Calculated properties

1. AuCu3-type ScIn₃: PBE cell volume per atom 23.4 Å³/atom; vs lab value: volume 22.18 Å³/atom (diffraction)
2. Pd2Ni2GeSi3 in Pm, +0.75% biaxial strain in the (010) plane: PBEsol cell volume per atom 13.6 Å³/atom
3. Al₂NP in P6̄m2, hexagonal: rev-vdW-DF2 calculated bandgap 0.40 eV
4. La₂YLuO₆ in Pm, monoclinic: revPBE ΔE_f -3.35 eV atom⁻¹
5. K₂CuSb in Cmcm, orthorhombic: PBEsol CBM effective mass 0.41 m_e
6. Pt₂CuAl₅ in Pm, monoclinic, +1.5% isotropic strain within the (010) plane: r2SCAN a-axis lattice constant 4.559 angstrom, b lattice parameter 2.935 angstrom, unit-cell edge length c 8.957 angstrom, mass per unit volume 8.362 g/cc, average nearest-neighbor distance 2.586 angstrom, minimum distance from Cu to its nearest neighbors 2.623 angstrom
7. GaP in F-43m, on the lattice of InP: GFN1-xTB (tight binding) (remark: without LO-TO splitting) top zone-centre optical mode 223 1/cm; vs lab value: unstrained GaP (zinc blende, F-43m): highest zone-centre phonon 367.3 cm⁻¹ (300 K, Raman scattering)
8. KLaSn₂O₆ in P4/mmm, tetragonal, +1.6% isotropic strain within the (100) plane: PBEsol strain energy 6.512 meV per atom, mean in-plane stress (negative in compression) 4.988 GPa
9. Hf₂ZrCr₂N₅ in I4/mmm, tetragonal: vdW-DF magnetic moment 0.55 μB/atom
10. MgCu₃O₄ in P4mm, tetragonal: revTPSS calculated bandgap 0.00 eV
11. beta-MoSi2 in P6222: PBE lowest ω_opt(Γ) (< 0 if imaginary) 191.3 1/cm
12. SnSi3C2Ge2 in P3m1: optB88-vdW (remark: doubtful: it includes the strain energy of another functional's geometry) ΔE_f 0.36 eV atom⁻¹
13. In2GaAlN4 in P3m1, P3m1 order with 20% unlike pairs: LDA (remark: doubtful: it includes the strain energy of another functional's geometry) ΔE_f -0.79 eV atom⁻¹
14. AlLaFe₂O₆ in R3, rhombohedral: PET-OMat-S (machine-learned potential) compression modulus 155 GPa
15. VAl3N in Pm-3m, on the lattice of VFe3N: PBE calculated bandgap 0.00 eV
16. face-centered cubic aluminum: PBE compression modulus 80 GPa; vs lab value: bulk modulus 75.5 GPa (99.996% purity)